DFT results

compound & space group & system & method & remark & result & measured \\
\hline
Ba$_2$BiNbO$_6$ & R$\bar{3}$ & - & r²SCAN & - & net magnetic moment μ 0.00 μB/atom & - \\
ordered Sn$_{0.5}$Ge$_{0.5}$Te & Pm & Cl$_\text{i}$ & the study of a defect (r2SCAN+rVV10, against HSE06's band edges) & - & ΔH$_f$ of the defect at E$_F$ = E$_{VBM}$ + E$_g$/2 in its most favorable growth limit 1.09 eV; formation energy of the interstitial with the Fermi level at midgap, referenced to the pure element -0.51 eV & - \\
PrCo2Ge2 & I4/mmm & (116) surface, no spin & r²SCAN & - & WF 3.79 eV & - \\
FeAl (iron monoaluminide) & P4/mmm & (110) slab & RPBE & - & RPBE ΔE$_{ads}$(*N) -0.15 eV & - \\
1T-palladium disulfide & - & - & r²SCAN & - & density 4.77 g/cm³; energy relative to the most stable decomposition products 109 meV/atom; cohesive energy per atom 3.57 eV/atom & PdS2 (phase not stated): density = 4.92 g/cm³ (phase prepared at 63 kbar, 1450 C, pycnometry) \\
ordered As$_2$Se$_{1.5}$S$_{1.5}$ & Pmc2$_1$ & - & G0W0 from r2SCAN (with r2SCAN's spin-orbit coupling added) & - & minimum vertical band gap from one-shot GW with spin-orbit coupling 1.38 eV; calculated G₀W₀+SOC gap difference E$_g$(direct) − E$_g$(fundamental) 0.12 eV & - \\
Ba2LuBiO6 & R-3 & - & r2SCAN+rVV10 & - & net magnetic moment μ 0.00 μB/atom & - \\
Na3Os4O12 & Im-3 & (110) surface & r2SCAN+rVV10 & - & specific surface energy 1.48 J m⁻² & - \\
ScNiBiO & P4/nmm & - & r²SCAN & the magnetic order is undecided & net magnetic moment μ 0.08 μB/atom & - \\
fcc aluminium & - & (111) slab & r²SCAN & - & specific surface energy 0.94 J m⁻² & Al (Fm-3m): mean surface energy = 1.1 J/m² (300 K, approximate) \\
ZrAuZn & P6$_3$/mmc & - & r²SCAN & - & average volume per atom 18.3 Å³/atom & - \\
LuRh2Tl & Fm-3m & (110) surface & r²SCAN & - & ΔE_C* (r2SCAN) 1.626 eV; DFT-r2SCAN CH$_3$ adsorption energy 0.47 eV; r2SCAN adsorption energy of C relative to that of CH$_3$ 1.16 eV & - \\
Co$_3$InN & Pm$\bar{3}$m & (100) slab & r²SCAN & - & r2SCAN-calculated energy of nondissociative adsorption of NH$_3$ -0.71 eV & - \\
ScP$_5$ & P2$_1$/m & - & r²SCAN & - & density 2.96 g/cm³; cohesive energy per atom 4.03 eV/atom & - \\
ZrNb$_2$Te$_6$ & C2/m & - & r2SCAN+D4 & - & formation energy -0.66 eV/atom & - \\
La$_4$AsTe$_7$ & P$\bar{4}$m2 & - & r²SCAN & - & bulk modulus B 58 GPa & - \\
TaMoB$_2$ & Amm2 & dilute solid solution of copper & r²SCAN & - & solution energy of Cu 1.32 eV; ΔH$_{sol}$(Cu) at saturation 1.32 eV; V(cell with one Cu solute) − V(pristine cell) 7.2 Å³; heat of solution at saturation minus that from the element 0.00 eV & - \\
monoclinic lanthanum orthoniobate & - & - & HSE & - & calculated energy band gap 5.33 eV & band gap = 4.35 eV (monoclinic fergusonite, powder, UV-vis diffuse reflectance) \\
Ti$_3$Pd$_7$ & Pmmm & - & r²SCAN & - & calculated energy band gap 0.00 eV & - \\
Na2CuAl2 & R-3m & - & r²SCAN & - & average volume per atom 25.5 Å³/atom & - \\
Mg(BF$_4$)F & C2/c & (130) slab & r²SCAN & - & specific surface energy 0.40 J m⁻² & - \\
Pb$_3$(AsO$_4$)$_2$ (lead orthoarsenate) & R$\bar{3}$m & (11$\bar{2}$6) slab & r²SCAN & perhaps lowered by a distortion & specific surface energy 0.37 J m⁻² & - \\
Na$_2$ZnCl$_2$F$_2$ & I4/mmm & - & r2SCAN+rVV10 & - & average volume per atom 16.5 Å³/atom & - \\
Ba2Sr2As2O & I4/mmm & - & r2SCAN+rVV10 & - & average volume per atom 29.3 Å³/atom & - \\
MnCo & P4/mmm & - & r²SCAN & the magnetic order is undecided & net magnetic moment μ 0.47 μB/atom & - \\
MnTi2O4 & Pnnm & - & r²SCAN & - & largest local moment 3.90 μB; μ$_{0M}$ 0.45 T; energy of the lowest non-ferromagnetic order relative to the ferromagnetic state 5 meV per magnetic atom & - \\
Ag$_2$CdSiSe$_2$S$_2$ & C2 & - & HSE & - & calculated energy band gap 1.72 eV & - \\
InTi$_4$N$_3$ & P6$_3$/mmc & (10$\bar{1}$0) slab & r²SCAN & on (10−10), next to Ti & DFT-r2SCAN reaction barrier for H$_2$ dissociation from the adsorbed molecular precursor 0.17 eV; energy of dissociatively adsorbed H$_2$ with adjacent fragments, using the r²SCAN functional -1.14 eV; transition-state energy E$_{TS}$ for dissociative adsorption of H$_2$ (r²SCAN) -0.09 eV & - \\
stannite Cu$_2$ZnSiTe$_4$ & I$\bar{4}$2m & - & an optimally tuned hybrid with spin-orbit coupling & - & calculated energy band gap 0.95 eV & band gap = 1.47 eV (stannite, 300 K, direct) \\
ordered Hf$_{0.75}$Ti$_{0.25}$C & R$\bar{3}$m & neutral Va$_\text{C}$, C-rich conditions & r²SCAN & - & formation energy 0.99 eV & - \\
cubic hafnium(IV) oxide & - & - & HSE & - & calculated direct gap E$_g$^dir 5.41 eV & HfO2 (phase not stated): smallest direct gap = 5.9 eV \\
Ni$_7$O$_8$ & Fm$\bar{3}$m & - & r2SCAN+U+rVV10 & - & average volume per atom 9.4 Å³/atom & - \\